| crystal | symmetry | case | experiment | method | result |
|---|---|---|---|---|---|
| Ag2MgSiS4 | #7 | - | - | r2SCAN+rVV10 | magnetization M 0.00 μ_B/atom |
| Mg14ZnVO16 | #123 | - | - | r2SCAN+U | average volume per atom 9.4 Å³/atom |
| fluorite-type RaF2 | - | - | volume = 21.65 Å³/atom (diffraction) | r2SCAN+rVV10 | average volume per atom 21.4 Å³/atom |
| Ca3Ta2O8 | #88 | (211)-oriented surface | - | r2SCAN | surface energy γ 1.01 J/m2 |